DFT results

Calculations on the (110) surface of NaAgO (F-43m) (10.1 Å film) with PBE yield a workfunction of 3.57 eV. Calculations on a (110)-oriented L10 IrV surface (P4/mmm) (slab thickness = 7.7 Å) with r2SCAN yield a workfunction of 4.88 eV. With PBE, we obtain for a (110) surface slab of RuNiAl2 (thickness of about 10 Å, with substitution of the outermost Al by Ge) a workfunction of 4.76 eV. With PBEsol, we obtain for a (11-20)-oriented NbMoN2 surface (P-6m2) (slab thickness = 8.8 Å) a workfunction of 4.18 eV. With RPBE, we obtain for a (001)-oriented germanium dioxide surface (I41/amd) (slab thickness = 4.6 Å) a workfunction of 6.43 eV. Experimentally, GeO2 (rutile, P42/mnm) has a work function of 5.5 eV. With r2SCAN+D4, we obtain for a (001)-oriented pyrite-type copper disulfide surface (slab thickness = 5.8 Å) a workfunction of 5.47 eV. With PBE, we obtain for the (100) surface of Pb6S5Se (C2/m) (6.4 Å film) (remark: doubtful) a workfunction of 4.29 eV. Calculations on a (001)-oriented CoCu2 surface (I4/mmm) (slab thickness = 11.0 Å) with LDA yield a workfunction of 4.96 eV. With PBEsol, we obtain for a (010)-oriented VCoCu surface (Imm2) (slab thickness = 14.0 Å) a workfunction of 4.58 eV. With PBE, we obtain for the (010) surface of CoNiGeSi (P21/m) (8.1 Å film) a workfunction of 4.34 eV. With PBE, we obtain for a (0001)-oriented Pt2Ga3 surface (P-3m1) (slab thickness = 21.0 Å) a workfunction of 4.37 eV. With PBE, we obtain for a (001)-oriented ZrNi4As2 surface (P42/mnm) (slab thickness = 9.3 Å) a workfunction of 4.36 eV. Calculations on the (001) surface of Ni3Sn4 (C2/m) (5.1 Å film) with LDA yield a workfunction of 4.59 eV. With vdW-DF-cx, we obtain for aluminum substituting for germanium (site 2 of 2) in a sheet of GeAsSe (1/8 substitution) a workfunction of 5.68 eV. Calculations on a (11-20)-oriented SrAlGe surface (P-6m2) (slab thickness = 6.4 Å) with r2SCAN+SOC (remark: doubtful) yield a workfunction of 3.52 eV. With r2SCAN, we obtain for a (100)-oriented WGeSi surface (Ibam) (slab thickness = 4.0 Å) a workfunction of 4.85 eV. With PBE, we obtain for the (010) surface of HfTiSi2 (P21/m) (3.7 Å film) a workfunction of 4.13 eV. Calculations on a (0001) surface slab of Fe3Sn (thickness of about 8 Å, with substitution of the outermost Sn by Ge) with PBEsol yield a workfunction of 4.66 eV. With LDA, we obtain for the (100) surface of rutile VO2 (P42/mnm) (4.5 Å film) a workfunction of 5.66 eV. Experiment gives VO2 (P21/c) a work function of 4.81 eV. Calculations on a (100) surface slab of YScN2 (~8 Å thick ({110} of the parent cubic lattice), outermost Y replaced by In) with PBEsol yield a workfunction of 4.33 eV. Calculations on a (010)-oriented Zr2NbCN2 surface (Imm2) (slab thickness = 9.0 Å) with PBEsol yield a workfunction of 2.79 eV. With PBE, we obtain for a (10-10)-oriented SrAs surface (P-62m) (slab thickness = 14.3 Å) a workfunction of 2.14 eV. With PBEsol, we obtain for selenium substituting for bromine in a sheet of CdBrI (biaxial ε∥ = -0.8%, doping level 1 in 12) (remark: doubtful) a workfunction of 6.45 eV. Calculations on the (10-10) surface of RuNi (R-3m) (3.7 Å film) with PBE yield a workfunction of 4.68 eV. With r2SCAN+rVV10, we obtain for the (11-20) surface of Co2NiSi6 (P-3m1) (7.5 Å film) a workfunction of 5.14 eV. Calculations on a (001)-oriented ordered PtGe0.5Si0.5 surface (P21) (slab thickness = 16.3 Å) with r2SCAN+D3(BJ)-ATM+SOC yield a workfunction of 4.73 eV. Calculations on a (001) surface slab of potassium (thickness of about 8 Å, with substitution of the outermost K by Pb) with PBEsol yield a workfunction of 4.36 eV. Calculations on a (0001)-oriented rhombohedral antimony surface (R-3m) (slab thickness = 7.4 Å) with PBEsol (remark: doubtful: the k-mesh, or the interpolation on it, may be too coarse) yield a workfunction of 4.37 eV. Experimentally, Sb (R-3m) has a work function of 4.63 eV. Calculations on a (11-20)-oriented strontium digermanide surface (P-3m1) (slab thickness = 12.5 Å) with PBE yield a workfunction of 3.53 eV. Calculations on a (0001)-oriented hexagonal close-packed zinc surface (slab thickness = 9.9 Å) with PBEsol yield a workfunction of 4.39 eV. When it is measured, the work function is 4.4 eV (single crystal, (0001) face, photoemission). Calculations on a (001)-oriented GaAl2 surface (C2/c) (slab thickness = 11.5 Å) with PBEsol yield a workfunction of 4.18 eV. With PBE, we obtain for a (101)-oriented CoNiSi4 surface (P4/mmm) (slab thickness = 12.3 Å) a workfunction of 4.90 eV.